Comparing methods with experiment: volume

### C4H6N2O (Fdd2)
| source | value | notes |
|---|---|---|
| r2SCAN+rVV10 | 8.81 Å³/atom | calculated |
| expt. | 9.45 Å³/atom | 293 K, diffraction |

### C22H14N4O4 (P-1)
| source | value | notes |
|---|---|---|
| r2SCAN+rVV10 | 10.1 Å³/atom | calculated |
| expt. | 10.57 Å³/atom | 133 K, diffraction |

### C5H4N4S (Ibam)
| source | value | notes |
|---|---|---|
| r2SCAN+rVV10 | 10.79 Å³/atom | calculated |
| expt. | 11.29 Å³/atom | 298 K, diffraction |

### Bi2FeO(SeO3)2Cl3 (P21/m)
| source | value | notes |
|---|---|---|
| r2SCAN+U+rVV10 | 16.62 Å³/atom | calculated |
| expt. | 16.77 Å³/atom | 90 K, diffraction |